First-principles data

In the lab, AgInTe2 (I-42d) shows a volume of 33.02 Å³/atom (diffraction). We ran WC on silver indium telluride [No. 156] and found that its volume is 33 Å³ per atom.
We ran PET-OMat-S (machine-learned potential) on Zn2Cd2S2SeTe [No. 38] and found that its shear modulus (Hill average) is 20.56 GPa, its Young's modulus (Hill average) is 54.22 GPa, its Poisson's ratio (Hill average) is 0.318, its longitudinal speed of sound in a polycrystal is 3.947 km/s, its transverse speed of sound in a polycrystal is 2.038 km/s and its elastic Debye temperature is 228.6 K.
When the Zr-Ru-Co-Ga compound ZrRuCoGa [No. 111] is calculated with WC (remark: doubtful), the largest spin moment on one atom is 0.263 μB.
We ran LAK on SrGaTaSe5 (strontium gallium tantalum selenide) [No. 15] and found that its calculated smallest direct gap is 0.216 eV.